DFT results

Measurements on Hf2Ni (I4/mcm) find a volume of 17.95 Å³/atom (diffraction).
Q: What does r²SCAN, at 300 K with vibrations give for Hf<sub>2</sub>Ni (I4/mcm)?
A: The phonon-corrected volume V at 300 K from the r2SCAN meta-GGA is 17.89 Å3/atom.

Q: What does DFT-HSE06 give for HgCd2ZnSb4 (Pc)?
A: The magnetization M is 0.00 μB/atom.

Task: estimate the DFT-r2SCAN result for NdLuSc2O6 (Pmn21) (remark: 4f moments left out).
Answer: magnetization M 0.00 μB/atom

Q: What does r²SCAN+U+rVV10 give for Mg<sub>9</sub>MnO<sub>8</sub>(AsO<sub>4</sub>)<sub>2</sub> (R-3m)?
A: The atomic volume is 10.1 Å3/atom.

Task: estimate the DFT-r2SCAN result for a (110)-oriented Zr<sub>3</sub>GaN surface (Pm-3m).
Answer: surface energy γ 1.57 J m-2

Task: estimate the DFT-r2SCAN result for La<sub>3</sub>AlO<sub>5</sub> (P4/mmm).
Answer: shear modulus μ 85 GPa and modulus of elasticity in tension 216 GPa

Q: What does DFT-r2SCAN give for Ca4Ti2Ta3N9 (P2/m)?
A: The calculated bandgap energy is 0.00 eV.

Q: What does DFT-HSE06 give for BeGeP2 (I-42d)?
A: The calculated E<sub>g</sub> (direct) is 1.92 eV.

Task: estimate the DFT-r2SCAN result for a (100)-oriented ZrW<sub>2</sub>N<sub>4</sub> surface (Pbcn).
Answer: surface energy γ 2.42 J m-2

Q: What does r²SCAN with the coupling to phonons give for LiPdGe (P6<sub>3</sub>/mmc) (spin-orbit: if heavy)?
A: The electronic heat capacity coefficient calculated with r2SCAN, after any correction for spin-orbit interaction is 4.43 mJ/(mol K²).

Task: estimate the r²SCAN+rVV10 result for LiMg<sub>4</sub>Pd<sub>4</sub>GeSb<sub>3</sub> (R3m).
Answer: bulk modulus 92 GPa

Task: estimate the r²SCAN+rVV10 result for the (013) surface of Sn3TeSe2 (Pnma) (remark: perhaps lowered by a distortion).
Answer: surface energy γ 0.35 J m-2